When MgSb2O6 (P42/mnm) is calculated with hybrid DFT (HSE06), the calculated energy band gap is 3.30 eV. Experimentally, it has an optical gap of 4.05 eV (the middle of three measurements from 3.86 to 4.3 eV, at an unstated temperature).

When Fe5Ir3(010) (Cmmm) is calculated with r2SCAN+rVV10, the surface energy per unit area is 2.83 J/m^2.